Calculated properties

| Formula | Space group | System | Functional | Remark | Average volume per atom [A^3/atom] | experimental value |
|---|---|---|---|---|---|---|
| PbZrSi2O8 | Pmmm | at 10 GPa | PET-MAD-S 1.6 (machine-learned potential) | - | 10.4 | - |
| Co2Fe2N | P4/mmm | -2.4% biaxial strain in the (001) plane | DFT-PBE | - | 10.2 | - |
| GeSSe | P3m1 | - | DFT (LDA) | - | 20.0 | - |
| ScGe2SbTe5 | P3m1 | +3% biaxial strain in the (0001) plane | DFT (LDA) | - | 29.0 | - |
| SnCdSTe | P4/mmm | - | DFT (LDA) | - | 25.0 | - |
| Ga6Fe6Mg | P6/mmm | - | DFT-PBEsol | - | 13.3 | - |
| GaGeSiO6 | P2 | - | MACE-MPA-0 (machine-learned potential) | - | 16.7 | - |
| Ga4As3Bi | Pmm2 | at 4 GPa | GFN1-xTB (tight binding) | - | 25.3 | - |
| SnSiO4 | P2 | -1.5% uniaxial strain along [010] | PET-OMAD-S+D3(BJ) (machine-learned potential) | - | 13.2 | - |
| SrLaZnSbO6 | F-43m | - | MACE-MPA-0+D3(BJ) (machine-learned potential) | - | 12.8 | - |
| Zr2Hf2C3N | R-3m | -3.6% biaxial strain in the (0001) plane | DFT-PBE | - | 12.0 | - |
| GeSi3O8 | P2/m | - | SevenNet-l3i5 (machine-learned potential) | - | 8.4 | - |
| silica | P6_222 | +2% biaxial strain in the (0001) plane | PET-MAD-S 1.6 (machine-learned potential) | - | 13.9 | unstrained SiO2 (P6222): volume 13.23 Å³/atom (diffraction) |
| Rh5Gd | P6/mmm | - | DFT-PBEsol | - | 16.4 | volume 16.60 Å³/atom (diffraction) |
| PbInCo3S2 | R-3m | -1.5% biaxial strain in the (0001) plane | DFT-PBEsol | - | 15.2 | - |
| Ge7Si | P3m1 | - | DFT-PBEsol | - | 22.5 | - |
| alpha-cesium lead triiodide | - | at 2 GPa | PET-OMat-S (machine-learned potential) | - | 47.3 | CsPbI3 (Pnma) at ambient pressure: volume 44.39 Å³/atom (293 K, diffraction) |
| NiFe3B4 | Pmn2_1 | +1.5% biaxial strain in the (100) plane | DFT-PBEsol | - | 7.8 | - |
| cobalt antimony sulfide | P2_13 | -2.4% biaxial strain in the (001) plane | DFT-PBEsol | - | 15.3 | unstrained CoSbS (Pmn21): volume 17.15 Å³/atom (diffraction) |
| Zn3SrO4 | R-3m | - | DFT-PBE | - | 11.6 | - |
| tetragonal STO | - | - | rigid-ion Morse (force field) | doubtful | 12.1 | volume 11.84 Å³/atom (diffraction) |
| Cu2Co3 | Immm | -0.8% uniaxial strain along [100] | MACE-MPA-0 (machine-learned potential) | - | 11.3 | - |
| β-silicon nitride | P6_3/m | started as P63/m | DFT-PBE | - | 10.7 | volume 10.39 Å³/atom (200 K, diffraction) |
| Cu8GdAs2P3 | Pmmn | - | PBE+U | - | 15.2 | - |
| NaCl-type cesium chloride | - | - | MACE-MPA-0 (machine-learned potential) | - | 43.7 | volume 43.24 Å³/atom (diffraction) |
| PZO | Amm2 | at 1.5 GPa | PET-OMat-S (machine-learned potential) | - | 14.8 | PbZrO3 (Amm2) at ambient pressure: volume 14.36 Å³/atom (diffraction) |
| MoSnTeO8 | P3m1 | - | PBE+D3(BJ) | - | 16.4 | - |
| B3PSb2 | P3m1 | +1% biaxial strain in the (0001) plane | SevenNet-0 (machine-learned potential) | - | 16.6 | - |
| K2ClBr | P4/mmm | - | DFT-PBE | - | 35.1 | - |
| TlS | I4/mcm | - | PET-OMAD-S (machine-learned potential) | - | 23.6 | - |
| Tl2CdGeTe4 | I-42m | -1% uniaxial strain along [001] | DFT-PBE | - | 33.9 | unstrained Tl2CdGeTe4 (I-42m): volume 31.08 Å³/atom (175 K, diffraction) |
| Mn2CuAgSb2 | P-4m2 | +1.5% biaxial strain in the (001) plane | DFT-PBEsol | - | 17.9 | - |